First-principles data

r2SCAN meta-GGA gives Mg2AlAsN4(120) (Pmn2_1) a surface energy γ of 1.64 J/m².
r2SCAN+U gives Li2SrHfF8 (I-4) (NM calculation) a bulk modulus B0 of 76 GPa.
HSE06, on the structure from r2SCANh, of the electrons alone, at long wavelengths gives ordered Ba0.25Ca0.75TiO3 (I4mm) a HSE06 refractive index of 2.112 and a birefringence at the HSE06 level of 0.089.
r2SCAN meta-GGA gives Sr2(CN2)Cl2 (C2/m) a magnetic moment per atom of 0.00 μB/atom.
r2SCAN meta-GGA gives Sr3CuNb2O9 (C2/m) a largest local moment of 0.70 μB, a μ0M of 0.00 T and a min(E_non-FM) − EFM of -3 meV per magnetic atom.
Boltzmann equation in r2SCAN+U gives Cu3Mo2O9 (Pnma) a mean phonon Γ/ω at room temperature (r2SCAN+U BTE) of 12.58 %.
isotropic Eliashberg theory in PBEsol gives Ni3In2S2 (R-3m) a superconducting Tc within the isotropic approximation to Eliashberg theory of 0.0 K.
r2SCAN meta-GGA predicts that the (001) surface of Ca3Fe2Zr2SiO12 (I41/acd) has a surface energy γ of 1.60 J/m².
r2SCAN meta-GGA predicts that huntite-type YGa3(BO3)4 (R32) has a ΔHf of -2.60 eV/atom.
r2SCAN+rVV10 gives Ca2LaZn (Cmcm) a mean atomic volume of 33.0 A^3/atom.
rev-vdW-DF2 gives Pr2CF2 (P-3m1) a ΔHf of -2.35 eV/atom.
r2SCAN meta-GGA predicts that PbLu2Se4 (Pnma) has a low-frequency dielectric constant of 42.7.
r2SCAN meta-GGA predicts that eta-W6Fe6C has a bulk modulus B0 of 264 GPa.
DFT (PBEsol) predicts that Sc4Ga2O (I4/mmm) (temperature: 300, grain: 20) (remark: without scattering by electrons; metallic, and in good metals electrons carry most of the heat; the lattice part leaves out scattering by electrons, so may be too high) has a κL in the highest-conductivity direction (BTE, PBEsol, 300 K) of 8.88 W m⁻¹ K⁻¹, an average κL at room temperature without isotope scattering (PBEsol, phonon BTE) of 6.91 W m⁻¹ K⁻¹, a phonon thermal conductivity in the a direction at room temperature from the BTE with PBEsol force constants of 8.88 W m⁻¹ K⁻¹, a lattice thermal conductivity along the b axis at room temperature from the Boltzmann transport equation with PBEsol of 8.88 W m⁻¹ K⁻¹ and a c-axis lattice thermal conductivity at room temperature (BTE, PBEsol) of 2.79 W m⁻¹ K⁻¹.
r2SCAN+rVV10 predicts that AgCdInSe3(112) (Cm) has a surface energy γ of 0.47 J/m².
r2SCAN+U gives Sr4Fe3O10 (I4/mmm) a bulk modulus B0 of 145 GPa.
r2SCAN+rVV10 predicts that CaHf(AsO4)2(10-1) (C2/m) has an IP of 7.57 eV.
HSE06 hybrid DFT predicts that Bi2TiO5 (Cmc2_1) has a lattice thermal conductivity κa at room temperature (Boltzmann transport, HSE06 hybrid functional) of 1.16 W m⁻¹ K⁻¹, a BTE-calculated LTC along the b axis at room temperature using HSE06 of 1.32 W m⁻¹ K⁻¹, a lattice part of the thermal conductivity parallel to c at room temperature (Boltzmann transport theory, HSE06 hybrid DFT) of 1.88 W m⁻¹ K⁻¹, a Λ at κ_cum/κL = 0.5 (HSE06 phonon BTE, 300 K) of 4.3 nm, a κL,avg (300 K, isotopically pure, BTE, HSE06) of 1.45 W m⁻¹ K⁻¹ and a fraction of the scattering of heat-carrying phonons arising from four-phonon (4ph) processes in an HSE06 Boltzmann transport calculation at room temperature of 22.6 %.
r2SCAN meta-GGA predicts that SrAg3F6 (P2_1/c) (remark: the magnetic order is undecided) has a largest local moment of 0.54 μB, a μ0M of 0.00 T and a min(E_non-FM) − EFM of -1 meV per magnetic atom.
Boltzmann equation in r2SCAN+rVV10 gives ScInTe3 (R3m) (temperature: 300) a lattice thermal conductivity (κxx + κyy + κzz)/3 at room temperature (r2SCAN, BTE) of 4.27 W m⁻¹ K⁻¹, a smallest principal value of the lattice thermal conductivity tensor at room temperature from the Boltzmann transport equation with r²SCAN of 1.38 W m⁻¹ K⁻¹, an anisotropy factor κ_lat(max)/κ_lat(min) at room temperature from the BTE with the r2SCAN meta-GGA of 4.14, a mean ratio of phonon line width to phonon frequency at room temperature (DFT-BTE, r2SCAN) of 1.22 % and a proportion of κL due to wave-like phonon tunnelling at room temperature (Boltzmann equation, r2SCAN) of 0.94 %.
r2SCAN+rVV10 gives BiIn2Te3 (P-3m1) a mean atomic volume of 31.7 A^3/atom.
r2SCAN meta-GGA predicts that Co2Ge (Pnma) has a second-largest principal plasma energy ħω_p as a fraction of the largest of 0.84, a total solar absorptance of a smooth, flat surface of 42 %, a light transmittance τv of a layer of thickness 10 nm under daylight illumination of 24 %, a negative of the ratio of the real to the imaginary part of the permittivity at 633 nm of 0.17, a spectral reflectance at 633 nm of 59 % and a polarization contrast in reflectance at 633 nm of 3 points.
crystal optics for second-harmonic generation (r2SCAN's bands, shifted to HSE06's gap) predicts that AgAlSiTe4 (I-4) (wavelength: 2090) has a Δn(2090 nm) of 0.004.
Boltzmann equation in r2SCAN predicts that chalcopyrite ZnSiAs2 (I-42d) has a proportion of κL due to wave-like phonon tunnelling at room temperature (Boltzmann equation, r2SCAN) of 0.72 %, an anisotropy factor κ_lat(max)/κ_lat(min) at room temperature from the BTE with the r2SCAN meta-GGA of 1.08, a smallest principal value of the lattice thermal conductivity tensor at room temperature from the Boltzmann transport equation with r²SCAN of 20.80 W m⁻¹ K⁻¹, a mean ratio of phonon line width to phonon frequency at room temperature (DFT-BTE, r2SCAN) of 0.46 % and a lattice thermal conductivity (κxx + κyy + κzz)/3 at room temperature (r2SCAN, BTE) of 21.95 W m⁻¹ K⁻¹. Experiment gives ZnSiAs2 (I-42d) a thermal conductivity of 14 W/(m K) (300 K).
PBEsol, from the optical spectrum gives NaCl-type YTe (wavelength: 800, thickness: 10) a free-carrier plasma energy of 5.85 eV.
r2SCAN+rVV10, with independent particles gives SmPdHg (P-62m) a thin-film extinction coefficient (k) at λ = 248 nm of 1.98 and a thin-film refractive index (n) at λ = 248 nm of 1.47.
AMSET without the carriers' screening of phonons (r2SCAN's bands fitted to HSE06's, with spin-orbit coupling) predicts that AlS (P6_3/mmc) has an n-type carrier mobility at 600 K computed with AMSET of 36 cm² V⁻¹ s⁻¹, a (S²σ)_max (n-type, T = 600 K, AMSET) of 15.8 μW/(cm K²), a Seebeck coefficient calculated with AMSET at 600 K and an electron concentration of 10¹⁹ cm⁻³ of -397 μV K⁻¹, a ZT at optimal n-type doping (T = 600 K, assumed κL) of 0.63, an electron drift mobility along the second-best axis at T = 600 K from AMSET of 39 cm² V⁻¹ s⁻¹ and a Fröhlich scattering rate for electrons in the pristine material at 600 K of 78.9 per ps.
DFT (PBEsol) predicts that MgHf4N5 (I4/m) has a bulk modulus B0 of 259 GPa.
r2SCAN meta-GGA gives double perovskite Ca2MnReO6 (P2_1/c) a ρ_calc of 5.93 g/cc, a decomposition energy (negative if stable) of 5 meV per atom and an energy of cohesion of 5.71 eV/atom.
r2SCAN meta-GGA gives Hf5N2 (C2/c) a second-largest principal plasma energy ħω_p as a fraction of the largest of 0.94, a total solar absorptance of a smooth, flat surface of 48 %, a light transmittance τv of a layer of thickness 10 nm under daylight illumination of 31 %, a negative of the ratio of the real to the imaginary part of the permittivity at 633 nm of 0.00, a spectral reflectance at 633 nm of 47 % and a polarization contrast in reflectance at 633 nm of 2 points.
r2SCAN+rVV10 predicts that Li2SrSnO4 (I-42m) has a ΔHf of -2.31 eV/atom.
r2SCAN meta-GGA predicts that Sc3As2(013) (Pnma) has a surface energy γ of 0.99 J/m².